DFT results

PET-OMat-S (machine-learned potential) predicts that CoNi3Ge2 in P3m1 has a cell volume per atom of 11.8 Å³ per atom.

DFT-PBEsol gives rock-salt mercury telluride (external pressure of 3 GPa) a cell volume per atom of 25.9 Å³ per atom. As measured, HgTe (F-43m) at ambient pressure has a volume of 34.01 Å³/atom (diffraction).

DFT (r2SCAN) predicts that BaRhBiO6 in P312 has a cell volume per atom of 16.3 Å³ per atom.

PET-MAD-S 1.6 (machine-learned potential) predicts that δ-titanium hydride (uniaxial strain ε = -1% along [110]) has a cell volume per atom of 7.2 Å³ per atom. Experimentally, unstrained TiH2 (Fm-3m) has a volume of 7.25 Å³/atom (diffraction).

PET-MAD-S 1.6+D3(BJ) (machine-learned potential) gives triclinic Zn4HgSeTe4 in P1 a cell volume per atom of 28.0 Å³ per atom.

DFT (LDA) gives trigonal Ge3SSe5 in P31m a cell volume per atom of 20.9 Å³ per atom.

DFT-PBEsol predicts that cubic MoPd3 in Pm-3m has a cell volume per atom of 14.7 Å³ per atom.

DFT (r2SCAN) predicts that tetragonal Cu4S3 in I41/amd has a cell volume per atom of 19.1 Å³ per atom.

hybrid DFT (HSE06) predicts that SrMg2Hg2 in I4/mmm has a cell volume per atom of 26.9 Å³ per atom.

DFT (r2SCAN) predicts that orthorhombic BaCu2TiS4 in I222 (external pressure of 3 GPa) has a cell volume per atom of 21.4 Å³ per atom.

r2SCAN+D3(BJ)-ATM predicts that triclinic Cd2Zn3Te2O3 in P1 has a cell volume per atom of 18.5 Å³ per atom.

PET-OMAD-S (machine-learned potential) predicts that monoclinic Cd6SnS3Se4 in Cm has a cell volume per atom of 21.7 Å³ per atom.